Simulation summary

* MoCrSi2 (P2_1), ε_biax = -1.6% in the (001) plane: DFT (PBEsol) (remark: doubtful) largest on-site spin moment 0.001 μB
* CsVO3 (Pbcm): PBE+U largest on-site spin moment 0.000 μB
* CoFeTiO5 (Cm): r2SCAN meta-GGA largest on-site spin moment 3.693 μB
* orthorhombic perovskite LaCrO3, alternating spin-up and spin-down (001) planes: PBEsol+U largest on-site spin moment 2.929 μB [measured: LaCrO3 (perovskite, Pnma): ordered moment = 2.8 μB (for Cr)]
* Ca3VRhO6 (R-3c): r2SCAN meta-GGA largest on-site spin moment 1.840 μB
* CrN (I4/mmm), at a pressure of 2.5 GPa: DFT (PBEsol) largest on-site spin moment 2.105 μB [measured: CrN (orthorhombic antiferromagnetic, Pnma) at ambient pressure: ordered moment = 2.36 μB (for Cr, neutron diffraction)]
* K3NiO3 (C2/m): r2SCAN meta-GGA largest on-site spin moment 1.820 μB
* NiCO3 (R-3c): r2SCAN meta-GGA (remark: not the ground state) largest on-site spin moment 1.704 μB [measured: ordered moment = 1.9 μB (for Ni, at 4.5 K, by neutron diffraction, on a powder)]
* CaLuVO4 (Aem2): PBE+U largest on-site spin moment 1.850 μB
* Ba3CrMnO6 (R-3c): PBE+U largest on-site spin moment 4.280 μB
* TiScAl2O6 (R3): HSEsol largest on-site spin moment 0.685 μB
* VWN2Se2 (P4/mmm), ε_biax = -1.5% in the (001) plane: PBE+D3(BJ) largest on-site spin moment 0.756 μB, energy difference ΔE with respect to the unstrained lattice 12.35 meV per atom, mean biaxial stress (tension positive) -9.628 GPa